Relaxed structures from a DFT study of Pt on Sb's site in Sb2Te3 (R-3m)

They can include metastable forms and reference structures, such as a clean host or a free molecule. Learned potentials proposed many of the starting structures, and made any amorphous part.

A periodic cell (1 Pt, 37 Sb and 57 Te atoms, charge -1), relaxed in r2SCAN+rVV10:
95
Lattice="-4.2864 9.8991 -10.3073 -15.0026 3.7122 0 -4.2864 12.3739 10.3073" pbc="T T T"
Te -19.282 13.61 -10.299
Sb -17.161 12.385 -8.354
Sb -12.86 12.378 -8.361
Sb -8.584 12.356 -8.352
Te -4.281 7.42 -6.656
Te -10.699 11.141 -6.672
Te -6.425 11.139 -6.671
Te -14.98 11.152 -6.664
Te -17.139 14.856 -6.669
Te -12.808 14.885 -6.694
Te -8.565 14.853 -6.692
Te -10.712 6.17 -3.653
Te -6.417 6.183 -3.654
Te -17.126 9.901 -3.665
Te -12.845 9.897 -3.64
Te -8.55 9.9 -3.649
Te -4.275 9.91 -3.647
Te -14.97 13.596 -3.648
Te -10.665 13.592 -3.612
Te -6.406 13.613 -3.62
Te -17.142 17.294 -3.594
Te -12.848 17.288 -3.645
Te -8.545 17.303 -3.606
Sb -12.862 4.943 -1.98
Sb -8.546 4.942 -1.983
Sb -14.998 8.627 -1.985
Sb -10.696 8.658 -1.971
Sb -6.401 8.659 -1.963
Sb -17.116 12.354 -1.986
Sb -8.574 12.385 -2.004
Sb -14.961 16.073 -1.977
Sb -8.566 19.796 -1.958
Sb -4.266 5.045 -1.909
Sb -12.85 12.342 -1.916
Sb -19.276 16.088 -1.934
Sb -10.643 16.074 -1.865
Sb -6.395 16.097 -1.905
Sb -17.119 19.796 -1.904
Sb -12.868 19.781 -1.913
Te -4.268 7.361 -0.112
Te -10.714 3.708 -0.011
Te -6.414 3.682 -0.039
Te -2.138 3.682 -0.038
Te -12.848 7.416 -0.011
Te -8.557 7.405 -0.026
Te -14.989 11.138 -0.013
Te -10.698 11.126 -0.013
Te -12.832 14.828 0.03
Te -8.553 14.819 0.034
Te -19.287 18.535 0.048
Te -15.008 18.544 0.03
Te -10.72 18.547 0.024
Te -21.422 22.264 0.028
Te -17.145 22.268 0.018
Te -12.849 22.263 -0.023
Te -6.188 10.983 0.208
Te -17.351 14.724 0.189
Pt -4.268 9.813 1.655
Sb -15.022 6.187 1.935
Sb -6.42 6.176 1.911
Sb -17.17 9.885 1.913
Sb -8.52 9.909 1.915
Sb -15.042 13.573 1.945
Sb -10.725 6.198 1.956
Sb -12.847 9.887 1.969
Sb -10.709 13.577 2.003
Sb -12.891 17.293 1.987
Sb -8.579 17.295 1.989
Sb -19.282 21.043 1.966
Sb -15.019 21.01 1.962
Sb -10.721 21.017 1.969
Sb -6.345 13.575 2.113
Sb -17.239 17.287 2.121
Te -6.099 8.814 3.326
Te -17.463 12.519 3.317
Te -10.699 8.648 3.629
Te -15.027 8.695 3.62
Te -12.873 12.339 3.672
Te -8.551 12.301 3.681
Te -15.012 16.043 3.677
Te -10.712 16.056 3.676
Te -6.437 16.111 3.683
Te -17.115 19.835 3.68
Te -12.851 19.793 3.65
Te -19.28 16.222 3.822
Te -8.57 14.7 6.562
Te -12.857 14.829 6.643
Te -19.291 18.57 6.622
Te -15.008 11.129 6.701
Te -10.733 11.063 6.676
Te -6.425 11.059 6.669
Te -17.156 14.823 6.66
Sb -10.645 13.619 8.269
Sb -6.469 13.596 8.275
Sb -14.976 13.608 8.357

A periodic cell (1 Pt, 19 Sb and 30 Te atoms, charge +1), relaxed in HSE06:
50
Lattice="10.7161 -3.7122 0 -4.2864 2.4748 -10.3073 0 14.8487 0" pbc="T T T"
Te -2.15 6.213 -10.258
Te 2.141 6.167 -10.285
Te 6.439 6.189 -10.274
Te 0.002 9.883 -10.294
Te 4.28 9.906 -10.304
Te 0.161 2.364 -10.175
Te 4.104 2.369 -10.166
Te 2.158 13.797 -10.191
Pt 2.116 1.219 -8.665
Sb 0.029 12.348 -8.361
Sb 4.275 12.355 -8.379
Sb -2.139 16.1 -8.368
Sb 6.386 1.251 -8.331
Sb -0.023 4.912 -8.329
Sb 4.301 4.932 -8.344
Sb -2.103 8.65 -8.269
Sb 2.156 8.642 -8.31
Sb 6.453 8.7 -8.281
Te 3.964 0.165 -6.971
Te 2.128 3.328 -6.981
Te 0.256 14.981 -6.993
Te 2.132 11.161 -6.67
Te -2.181 3.694 -6.632
Te 6.414 3.718 -6.648
Te 0.017 7.403 -6.613
Te 4.271 7.431 -6.641
Te -2.125 11.224 -6.604
Te 6.415 11.176 -6.634
Te 6.435 -1.213 -3.716
Te 4.283 9.876 -3.668
Te 8.598 9.888 -3.682
Te 0.051 2.487 -3.576
Te 4.297 2.518 -3.603
Te 8.597 2.477 -3.605
Te 2.13 6.156 -3.578
Te 6.453 6.196 -3.609
Te 0.012 9.867 -3.609
Te 2.16 13.615 -3.65
Sb 8.585 -2.491 -2
Sb 2.119 1.242 -1.981
Sb 6.421 1.265 -1.981
Sb 6.426 8.64 -2.028
Sb 4.287 12.375 -2.043
Sb 0.02 5.045 -1.913
Sb 4.268 4.957 -1.865
Sb 8.58 4.967 -1.89
Sb 2.136 8.709 -1.906
Sb -0.001 12.367 -1.949
Te -0.009 0.019 -0.026
Te 2.14 11.153 -0.018

A periodic cell (1 Pt, 19 Sb and 30 Te atoms, net moment 1 μB), relaxed in HSE06:
50
Lattice="10.7161 -3.7122 0 -4.2864 2.4748 -10.3073 0 14.8487 0" pbc="T T T"
Te -2.149 6.218 -10.261
Te 2.146 6.175 -10.299
Te 6.433 6.2 -10.29
Te 0.199 2.365 -10.13
Te 4.094 2.363 -10.125
Pt 2.133 1.252 -8.604
Sb 0.024 12.375 -8.385
Sb 4.278 12.379 -8.403
Sb -2.097 16.117 -8.376
Sb 6.376 1.275 -8.343
Sb 0.003 4.945 -8.277
Sb 4.268 4.955 -8.292
Sb -2.141 8.679 -8.306
Sb 2.136 8.659 -8.327
Sb 6.439 8.714 -8.304
Te 3.968 0.162 -6.967
Te 0.268 14.987 -7
Te 2.126 3.507 -6.864
Te 2.127 11.169 -6.697
Te 6.403 11.179 -6.665
Te -2.151 3.695 -6.625
Te 6.411 3.735 -6.634
Te -0.008 7.453 -6.614
Te 4.263 7.459 -6.633
Te -2.137 11.237 -6.634
Te 6.445 -1.22 -3.695
Te 4.287 9.898 -3.654
Te 8.595 9.912 -3.673
Te 8.61 2.446 -3.624
Te 0.073 2.49 -3.57
Te 4.314 2.486 -3.61
Te 2.136 6.153 -3.602
Te 6.442 6.155 -3.647
Te 0 9.881 -3.637
Te 2.163 13.634 -3.639
Sb 8.588 -2.485 -1.974
Sb 2.137 1.266 -1.962
Sb 6.448 1.265 -1.982
Sb -0.01 12.388 -1.975
Sb 4.283 12.382 -2.016
Sb 0.044 5.043 -1.905
Sb 4.312 4.978 -1.919
Sb 8.53 4.981 -1.949
Sb 2.117 8.706 -1.929
Sb 6.422 8.751 -1.929
Te -0.002 0.02 -0.024
Te 4.288 7.418 -0.004
Te 8.558 7.431 -0.021
Te 2.136 11.155 -0.029
Te 6.446 11.212 -0.001

A periodic cell (1 Pt, 19 Sb and 30 Te atoms, charge -1), relaxed in HSE06:
50
Lattice="10.7161 -3.7122 0 -4.2864 2.4748 -10.3073 0 14.8487 0" pbc="T T T"
Te -2.138 6.196 -10.279
Te 4.07 2.297 -10.061
Te 0.283 2.33 -10.038
Pt 2.17 1.146 -8.589
Sb 6.351 1.305 -8.394
Sb -2.192 8.703 -8.392
Sb 2.1 8.678 -8.372
Sb -0.006 12.399 -8.37
Sb 4.305 12.389 -8.398
Sb -1.999 16.179 -8.372
Sb 6.395 8.783 -8.328
Sb 4.182 4.954 -8.184
Sb 0.06 4.963 -8.115
Te 3.997 0.123 -6.968
Te 0.325 14.987 -6.977
Te 4.27 7.492 -6.657
Te 2.121 11.142 -6.725
Te -2.147 11.235 -6.677
Te 6.376 11.195 -6.66
Te -2.085 3.683 -6.565
Te 6.385 3.724 -6.649
Te -0.072 7.526 -6.633
Te 2.136 3.932 -6.453
Te 6.419 6.02 -3.757
Te 6.457 -1.252 -3.69
Te 8.62 9.9 -3.706
Te 0.113 2.438 -3.596
Te 4.318 2.42 -3.641
Te 8.626 2.403 -3.649
Te 2.142 6.23 -3.615
Te -0.021 9.882 -3.637
Te 4.264 9.919 -3.64
Te 2.163 13.601 -3.65
Sb 8.602 -2.505 -1.961
Sb 2.141 1.259 -1.98
Sb 6.46 1.26 -2.027
Sb 4.326 4.975 -1.956
Sb 8.46 4.976 -1.998
Sb 6.407 8.778 -1.964
Sb -0.027 12.379 -1.99
Sb 4.277 12.379 -1.989
Sb 0.091 5.068 -1.909
Sb 2.071 8.71 -1.902
Te 6.464 11.046 -0.158
Te 0.015 -0.001 -0.014
Te 6.412 3.681 -0.027
Te 10.685 3.732 -0.011
Te 4.279 7.406 -0.023
Te 8.549 7.402 -0.047
Te 2.147 11.184 -0.011

A periodic cell (1 Pt, 19 Sb and 30 Te atoms, charge -1, net moment 2 μB), relaxed in HSE06:
50
Lattice="10.7161 -3.7122 0 -4.2864 2.4748 -10.3073 0 14.8487 0" pbc="T T T"
Te -2.158 6.208 -10.284
Te 6.417 6.196 -10.297
Te 0.104 2.407 -10.224
Te 4.122 2.399 -10.19
Te 2.134 13.769 -10.24
Pt 2.127 1.208 -8.574
Sb 0.022 12.402 -8.4
Sb 4.274 12.399 -8.375
Sb -2.118 16.072 -8.375
Sb 6.37 1.236 -8.333
Sb -0.004 4.908 -8.321
Sb 4.257 4.927 -8.326
Sb -2.141 8.675 -8.293
Sb 2.142 8.659 -8.338
Sb 6.437 8.68 -8.333
Te 2.111 3.418 -6.955
Te 0.168 14.947 -6.96
Te 4.05 0.111 -6.905
Te -2.176 3.697 -6.664
Te 4.243 7.443 -6.662
Te -2.157 11.214 -6.651
Te 2.114 11.187 -6.696
Te 6.404 11.169 -6.685
Te 6.4 3.727 -6.648
Te -0.011 7.436 -6.642
Te 6.422 -1.214 -3.704
Te 0.005 9.88 -3.657
Te 4.282 9.892 -3.665
Te 8.587 9.924 -3.681
Te 0.036 2.512 -3.574
Te 4.313 2.489 -3.599
Te 8.586 2.461 -3.621
Te 2.109 6.137 -3.579
Te 6.436 6.196 -3.622
Te 2.153 13.645 -3.644
Sb 8.598 -2.454 -1.993
Sb 6.439 1.249 -1.974
Sb 2.111 8.659 -1.955
Sb 6.424 8.739 -1.955
Sb -0.004 12.39 -2.013
Sb 4.288 12.385 -2.027
Sb 2.206 1.231 -1.88
Sb -0.055 4.938 -1.882
Sb 4.279 4.979 -1.934
Sb 8.547 4.969 -1.934
Te 10.696 -3.688 -0.044
Te 6.428 3.707 0
Te 4.282 7.429 -0.016
Te 8.549 7.437 -0.027
Te 2.118 11.147 -0.034

A periodic cell (1 Pt, 19 Sb and 30 Te atoms, charge +1), relaxed in DD-RSH-CAM with forces of up to 0.12 eV/Å left:
50
Lattice="10.7161 -3.7122 0 -4.2864 2.4748 -10.3073 0 14.8487 0" pbc="T T T"
Te -2.15 6.209 -10.253
Te 2.139 6.164 -10.287
Te 6.439 6.182 -10.271
Te 0.004 9.885 -10.291
Te 4.279 9.91 -10.304
Te 0.161 2.367 -10.168
Te 4.108 2.382 -10.169
Te 2.155 13.786 -10.205
Pt 2.12 1.202 -8.658
Sb 0.028 12.35 -8.353
Sb 4.275 12.367 -8.371
Sb -2.144 16.094 -8.358
Sb 6.379 1.25 -8.319
Sb -0.02 4.917 -8.312
Sb 4.298 4.94 -8.331
Sb 2.153 8.641 -8.301
Sb -2.104 8.657 -8.256
Sb 6.455 8.694 -8.277
Te 2.129 3.314 -6.981
Te 0.248 14.982 -6.974
Te 3.955 0.174 -6.93
Te -2.186 3.7 -6.601
Te 6.412 3.722 -6.617
Te 0.014 7.4 -6.58
Te 4.276 7.436 -6.612
Te -2.127 11.226 -6.568
Te 2.136 11.16 -6.641
Te 6.4 11.177 -6.606
Te 6.433 -1.211 -3.757
Te 4.287 9.878 -3.709
Te 8.601 9.882 -3.718
Te 2.162 13.608 -3.677
Te 0.048 2.498 -3.598
Te 4.299 2.523 -3.616
Te 8.601 2.476 -3.635
Te 2.136 6.153 -3.604
Te 6.468 6.199 -3.644
Te 0.014 9.861 -3.635
Sb 8.582 -2.485 -2.01
Sb 2.124 1.234 -1.982
Sb 6.424 1.257 -1.984
Sb 6.423 8.652 -2.029
Sb 0.003 12.37 -1.963
Sb 4.289 12.375 -2.049
Sb 0.009 5.033 -1.913
Sb 4.276 4.967 -1.884
Sb 8.576 4.961 -1.901
Sb 2.142 8.701 -1.921
Te -0.005 0.021 -0.028
Te 2.143 11.153 -0.018

A periodic cell (1 Pt, 19 Sb and 30 Te atoms, net moment 1 μB), relaxed in DD-RSH-CAM:
50
Lattice="10.7161 -3.7122 0 -4.2864 2.4748 -10.3073 0 14.8487 0" pbc="T T T"
Te -2.147 6.214 -10.254
Te 2.145 6.174 -10.299
Te 6.429 6.194 -10.283
Te 2.161 13.702 -10.302
Te 0.187 2.374 -10.141
Te 4.103 2.366 -10.125
Pt 2.12 1.248 -8.593
Sb 0.028 12.374 -8.38
Sb 4.27 12.381 -8.392
Sb -2.097 16.112 -8.367
Sb 6.384 1.276 -8.327
Sb 0.004 4.943 -8.267
Sb 4.271 4.959 -8.283
Sb -2.142 8.684 -8.285
Sb 2.136 8.66 -8.32
Sb 6.437 8.704 -8.297
Te 3.971 0.174 -6.95
Te 0.259 14.975 -6.967
Te 2.129 3.486 -6.851
Te 2.125 11.165 -6.666
Te -2.161 3.7 -6.593
Te 6.408 3.737 -6.598
Te -0.009 7.453 -6.584
Te 4.26 7.461 -6.603
Te -2.136 11.241 -6.601
Te 6.396 11.187 -6.647
Te 6.441 -1.213 -3.742
Te 8.612 2.445 -3.652
Te 6.447 6.162 -3.674
Te 0.007 9.877 -3.665
Te 4.286 9.894 -3.691
Te 8.598 9.914 -3.711
Te 2.161 13.629 -3.664
Te 0.072 2.5 -3.592
Te 4.321 2.496 -3.631
Te 2.145 6.151 -3.637
Sb 8.581 -2.476 -1.988
Sb 2.148 1.261 -1.962
Sb 6.449 1.255 -1.98
Sb 8.537 4.976 -1.957
Sb -0.011 12.388 -1.988
Sb 4.289 12.383 -2.023
Sb 0.036 5.029 -1.908
Sb 4.308 4.978 -1.93
Sb 2.123 8.695 -1.946
Sb 6.424 8.75 -1.945
Te 0 0.024 -0.024
Te 4.287 7.422 0.001
Te 8.558 7.437 -0.018
Te 2.136 11.155 -0.029

A periodic cell (1 Pt, 19 Sb and 30 Te atoms, charge -1), relaxed in DD-RSH-CAM with forces of up to 0.12 eV/Å left:
50
Lattice="10.7161 -3.7122 0 -4.2864 2.4748 -10.3073 0 14.8487 0" pbc="T T T"
Te -2.134 6.198 -10.277
Te 6.396 6.203 -10.3
Te 4.076 2.33 -10.077
Te 0.256 2.351 -10.066
Pt 2.16 1.242 -8.549
Sb 6.373 1.29 -8.353
Sb 2.114 8.677 -8.353
Sb 0.008 12.405 -8.377
Sb 4.289 12.402 -8.384
Sb -2.039 16.14 -8.372
Sb -2.183 8.706 -8.345
Sb 6.409 8.742 -8.33
Sb 4.201 4.947 -8.204
Sb 0.048 4.96 -8.141
Te 0.318 15.018 -6.962
Te 3.985 0.169 -6.942
Te 2.123 11.158 -6.693
Te 6.384 11.197 -6.651
Te -2.129 3.685 -6.564
Te 6.395 3.722 -6.611
Te -0.064 7.516 -6.604
Te 4.269 7.492 -6.635
Te -2.144 11.237 -6.641
Te 2.123 3.895 -6.465
Te 6.437 6.041 -3.767
Te 6.449 -1.239 -3.713
Te 4.317 2.423 -3.652
Te 8.623 2.396 -3.659
Te 2.152 6.193 -3.681
Te -0.011 9.873 -3.665
Te 4.266 9.904 -3.669
Te 8.624 9.9 -3.727
Te 2.165 13.613 -3.669
Te 0.098 2.452 -3.608
Sb 8.586 -2.496 -1.974
Sb 2.142 1.264 -1.957
Sb 6.458 1.25 -1.991
Sb 4.324 4.964 -1.986
Sb 8.486 4.964 -1.999
Sb 6.414 8.754 -1.964
Sb -0.014 12.378 -2.007
Sb 4.278 12.376 -1.999
Sb 0.082 5.039 -1.935
Sb 2.095 8.67 -1.944
Te 6.456 11.039 -0.155
Te 0.009 0.007 -0.018
Te 6.415 3.686 -0.006
Te 4.276 7.414 -0.017
Te 8.553 7.413 -0.04
Te 2.146 11.167 -0.02

A periodic cell (1 Pt, 19 Sb and 30 Te atoms, charge -1, net moment 2 μB), relaxed in DD-RSH-CAM:
50
Lattice="10.7161 -3.7122 0 -4.2864 2.4748 -10.3073 0 14.8487 0" pbc="T T T"
Te -2.158 6.207 -10.279
Te 6.415 6.193 -10.295
Te 0.099 2.409 -10.227
Te 4.126 2.401 -10.19
Te 2.136 13.765 -10.246
Pt 2.124 1.206 -8.561
Sb 0.021 12.401 -8.392
Sb 4.271 12.4 -8.368
Sb -2.118 16.074 -8.367
Sb 6.369 1.238 -8.323
Sb -0.002 4.91 -8.311
Sb 4.257 4.929 -8.317
Sb -2.142 8.678 -8.282
Sb 2.141 8.661 -8.33
Sb 6.435 8.68 -8.325
Te 4.048 0.115 -6.869
Te 2.112 3.413 -6.919
Te 0.165 14.943 -6.922
Te 2.111 11.186 -6.66
Te 6.401 11.17 -6.653
Te -2.179 3.699 -6.627
Te 6.398 3.729 -6.612
Te -0.012 7.437 -6.607
Te 4.243 7.444 -6.628
Te -2.157 11.218 -6.615
Te 6.423 -1.214 -3.745
Te 8.589 2.462 -3.655
Te 6.44 6.196 -3.659
Te 0.008 9.877 -3.691
Te 4.283 9.888 -3.703
Te 8.59 9.922 -3.721
Te 2.154 13.645 -3.68
Te 0.042 2.514 -3.609
Te 4.314 2.491 -3.629
Te 2.114 6.136 -3.618
Sb 8.596 -2.455 -2.003
Sb 6.44 1.246 -1.98
Sb 2.113 8.656 -1.965
Sb 6.426 8.737 -1.965
Sb -0.005 12.389 -2.022
Sb 4.288 12.383 -2.036
Sb 2.201 1.231 -1.891
Sb -0.053 4.94 -1.89
Sb 4.28 4.98 -1.942
Sb 8.549 4.968 -1.943
Te -0.018 0.023 -0.042
Te 6.426 3.707 0
Te 4.28 7.429 -0.013
Te 8.549 7.438 -0.025
Te 2.119 11.147 -0.034

A periodic cell (20 Sb and 30 Te atoms), relaxed in HSE06:
50
Lattice="10.7161 -3.7122 0 -4.2864 2.4748 -10.3073 0 14.8487 0" pbc="T T T"
Te 0.009 2.467 -10.282
Te 4.298 2.464 -10.284
Te -2.138 6.181 -10.298
Te 6.429 6.178 -10.305
Te -0.001 9.893 -10.301
Te 4.287 9.895 -10.302
Te -2.145 13.605 -10.305
Te 2.144 13.61 -10.294
Te -4.28 17.317 -10.298
Sb 6.414 1.237 -8.365
Sb -2.163 8.665 -8.352
Sb 2.133 8.656 -8.35
Sb -2.103 16.1 -8.357
Sb 2.15 1.245 -8.346
Sb -0.006 4.944 -8.296
Sb 4.285 4.951 -8.301
Sb 6.425 8.683 -8.321
Sb 0.006 12.377 -8.321
Sb 4.289 12.37 -8.332
Te 4.287 0.007 -6.662
Te -2.151 3.712 -6.658
Te 2.134 3.723 -6.654
Te 6.407 3.72 -6.653
Te -0.023 7.442 -6.654
Te 2.126 11.137 -6.662
Te 6.419 11.143 -6.665
Te -2.157 11.151 -6.657
Te -0.01 14.858 -6.655
Te 4.258 7.44 -6.645
Te 4.315 2.46 -3.652
Te 6.459 -1.255 -3.637
Te 0.03 2.451 -3.627
Te 8.593 2.458 -3.639
Te 2.156 6.172 -3.633
Te 6.438 6.179 -3.631
Te 0.012 9.885 -3.64
Te 4.296 9.897 -3.626
Te 8.584 9.89 -3.633
Te 2.165 13.591 -3.633
Sb 2.133 1.236 -1.979
Sb 6.427 1.269 -2.006
Sb 2.118 8.685 -1.955
Sb 6.416 8.69 -1.967
Sb -0.018 12.372 -1.959
Sb 8.575 -2.457 -1.942
Sb 0.023 4.978 -1.929
Sb 4.276 4.974 -1.94
Sb 8.537 4.964 -1.946
Sb 4.289 12.394 -1.937
Te 6.428 3.712 -0.007
